{"compound": "K3CuTe2", "space_group": "R-3c, no. 167", "method": "r2SCAN+rVV10", "net magnetic moment μ [μ_B/atom]": 0.00}
{"compound": "Gd2O2(CO3)", "space_group": "Pnma, no. 62", "method": "PBEsol ΔSCF, scaled to measurement", "estimated E_abs (Ce³⁺, lowest 4f→5d) [eV]": 3.31}